DFT results

Task: estimate the HSE06@PBE result for Al2PAs [R3m, #160] (biaxially strained by -3% in the (0001) plane).
Answer: calculated energy band gap 1.71 eV

Task: estimate the r²SCAN result for La2NiAlO6 [C2/m].
Answer: calculated energy band gap 0.47 eV

Task: estimate the PBE result for SnTa [P63mc, #186].
Answer: calculated energy band gap 0.00 eV

Task: estimate the HSEsol result for In2BiLaO6 [P-3m1, #164].
Answer: calculated energy band gap 2.47 eV

Task: estimate the GW (G0W0@PBE) result for LaZnKH6 [P3m1, #156] (shear strain of +4.5% between the [0001] and [1-100] directions).
Answer: calculated energy band gap 3.11 eV

Task: estimate the PBE0@PBE result for HgZnMgTe3 [Imm2, #44] (biaxially strained by -1% in the (001) plane).
Answer: calculated energy band gap 2.13 eV

Task: estimate the vdW-DF2 result for YGaN2 [P3m1].
Answer: calculated energy band gap 0.53 eV

Q: What does PBE give for CsBrF [I4/mmm, #139] (biaxially strained by +0.75% in the (001) plane)?
A: The calculated energy band gap is 2.44 eV.

Task: estimate the PBE result for MoWCSi [Pmm2, #25] (biaxially strained by +1% in the (100) plane).
Answer: calculated energy band gap 0.00 eV

Task: estimate the AM05 result for NiPtCo2Fe2 [P4/mmm, #123].
Answer: calculated energy band gap 0.00 eV

Task: estimate the r2SCAN+D3(BJ) result for AlP2N3 [P3m1, #156] (at the lattice parameters of AlB2N3).
Answer: calculated energy band gap 0.00 eV

Task: estimate the LAK result for AuNiMn2As2 [R3m, #160] (at the lattice parameters of Mn2NiAuSb2).
Answer: calculated energy band gap 0.00 eV

Task: estimate the HSE06 result for Ga3PAsSb [Imm2].
Answer: calculated energy band gap 1.07 eV

Task: estimate the PBEsol result for cubic GeTe (biaxially strained by -3% in the (001) plane).
Answer: calculated energy band gap 0.00 eV
Experiment gives unstrained GeTe (amorphous) an optical gap of 0.7 eV (298 K, Tauc gap).

Q: What does PBE0@PBE give for HfSi3O8 [P2/m, #10]?
A: The calculated energy band gap is 4.46 eV.

Q: What does LAK give for CdAl13Co2 [Amm2, #38]?
A: The calculated energy band gap is 0.00 eV.

Q: What does PW91 give for MoLu2N2O2 [P-6m2, #187] (at 2.5 GPa)?
A: The calculated energy band gap is 0.00 eV.

Task: estimate the LDA result for Na2TaNbO6 [Pm].
Answer: calculated energy band gap 1.99 eV

Q: What does PBE0@PBE give for wurtzite MgTe?
A: The calculated energy band gap is 3.82 eV.
In experiments on it, the band gap is 3.49 eV (β, wurtzite, direct).

Q: What does HSE06@PBE give for CsLaNb2O7 [P4/mmm] (+1% uniaxial strain along [100])?
A: The calculated energy band gap is 3.48 eV.

Q: What does HSE06@PBE give for AlNaO2 [R3m, #160] (at 4.5 GPa)?
A: The calculated energy band gap is 5.24 eV.

Task: estimate the PBEsol result for Ga3AlAsSb3 [P3m1] (+2% biaxial strain in the (10-10) plane).
Answer: calculated energy band gap 0.00 eV

Task: estimate the PBEsol0 result for B2NP [Cmm2, #35].
Answer: calculated energy band gap 2.04 eV

Task: estimate the r²SCAN result for fluorite-type SnO2 [Fm-3m, #225] (at the lattice parameters of ZrO2).
Answer: calculated energy band gap 0.71 eV
In the lab, unstrained SnO2 (rutile, P42/mnm) shows a band gap of 3.7 eV (0 K).

Q: What does HSE06@PBE give for BiSbSTe2 [Cm, #8] (biaxially strained by +1.6% in the (100) plane)?
A: The calculated energy band gap is 0.23 eV.

Task: estimate the HSE06 result for CdI2-type HfS2.
Answer: calculated energy band gap 1.64 eV
In the lab, it shows a band gap of 2.06 eV (an indirect gap, at 20 K, by optical transmittance and thermoreflectance, on a single crystal).

Task: estimate the PBEsol result for MoTi [Cmmm, #65].
Answer: calculated energy band gap 0.00 eV

Q: What does GW (G0W0@PBE) give for Zr3HfO8 [P-4m2, #115] (biaxially strained by +1.6% in the (001) plane)?
A: The calculated energy band gap is 5.31 eV.

Q: What does LDA give for Sb4Se3Te3 [P-1, #2] (biaxially strained by +2% in the (001) plane)?
A: The calculated energy band gap is 0.00 eV.
In experiments on unstrained Sb2Se1.5Te1.5 (alloy), the optical gap is 0.09 eV (optical properties).

Q: What does HSE06 give for InBSb2 [P3m1]?
A: The calculated energy band gap is 0.00 eV.

Q: What does PBE give for ZrTiN2 [P-6m2] (started as P3m1)?
A: The calculated energy band gap is 0.00 eV.

Task: estimate the HSE06 result for an atomically thin sheet of Co2AsI (at the lattice parameters of Fe2AsI).
Answer: calculated energy band gap 0.00 eV